First-principles data

According to GFN1-xTB (tight binding), WMoNb$_{2}$Se$_{8}$ (Pm, No. 6) (+1% biaxial strain parallel to (001)) (remark: doubtful: it relaxed to a cell whose proportions differ from the given one's by over 8%) has a mean atomic volume of 18.6 A^3/atom.
According to DFT-PBEsol, Ti$_{2}$Sr$_{2}$P$_{2}$OF$_{2}$ (I4/mmm, No. 139) has a mean atomic volume of 16.6 A^3/atom.
At the SCAN+rVV10 level, AuCs$_{5}$O$_{2}$Te (P4/mmm, No. 123) shows a calculated smallest valence-to-conduction band gap at the same k-point of 1.318 eV.
According to SCAN, CoCrF6 (R-3) (remark: doubtful: it includes the strain energy of another functional's geometry) has an E$_{form}$ of -2.66 eV/atom.
At the rVV10 level, Nb$_{2}$PtS$_{4}$Se$_{2}$ (C2/m, No. 12) (remark: without LO-TO splitting) shows a highest optical phonon frequency at Γ of 358 cm⁻¹.
At the optB88-vdW+U level, NbFeBiSrO$_{6}$ (R3, No. 146) shows a net magnetic moment μ of 0.40 μ_B/atom.
According to PET-OMat-S (machine-learned potential), KSbTe$_{2}$ (R3m, No. 160) has an E$_{form}$ of -0.52 eV/atom.
According to PBEsol+SOC, Fe$_{2}$YSrO$_{5}$ (P4/mmm, No. 123) has a density of states within about 0.2 eV of the Fermi energy of 0.431 states/eV per atom, a maximum local spin moment of 3.162 μB and a maximum absolute m$_{orb}$ over all atomic sites of 0.036 μB.
At the DFT-PBEsol level, BiMnO (R$\bar{3}$m, No. 166) shows an E$_{form}$ of -0.74 eV/atom.
At the DFT-r2SCAN level, Ti$_{2}$ZrBa$_{3}$O$_{9}$ (Amm2, No. 38) (under an applied pressure of 12 GPa) shows a mean atomic volume of 12.7 A^3/atom.
At the PET-OMat-S+D3(BJ) (machine-learned potential) level, HfZrVS6 (P3m1) shows a mean atomic volume of 20.0 A^3/atom.
At the DFT-HSE06 level, CdCu$_{4}$Zr (F$\bar{4}$3m, No. 216) shows a Poisson's ratio (Hill) of 0.283, a longitudinal acoustic velocity (polycrystalline average) of 4.908 km s⁻¹, a speed of sound (shear waves, polycrystal) of 2.698 km s⁻¹ and a Debye temperature from elastic constants of 366.1 K.
At the PET-MAD-S 1.6 (machine-learned potential) level, AuKSe (Cmcm, No. 63) shows a mean atomic volume of 30.4 A^3/atom. Experimentally, AuKSe (Cmcm) has a volume of 29.27 Å³/atom (diffraction).
According to r2SCAN+rVV10, ReTa$_{4}$Te$_{10}$ (Cm, No. 8) (+1% biaxial strain parallel to (001)) has a density of states within about 0.4 eV of the Fermi energy of 0.471 states/eV per atom, an energy difference ΔE with respect to the unstrained lattice of 1.385 meV atom⁻¹ and an average in-plane normal stress (+ tensile, − compressive) of 0.861 GPa.
According to SevenNet-0 (machine-learned potential), Hf$_{7}$Cd$_{2}$O$_{16}$ (R$\bar{3}$, No. 148) (remark: without LO-TO splitting) has a highest optical phonon frequency at Γ of 776 cm⁻¹.
According to DD-RSH-CAM+SOC, ZrBa$_{2}$O$_{2}$Se$_{2}$ (I4/mmm, No. 139) (constrained to the Sr$_{2}$ZrO$_{2}$Se$_{2}$ lattice) has a calculated smallest valence-to-conduction band gap at the same k-point of 2.543 eV.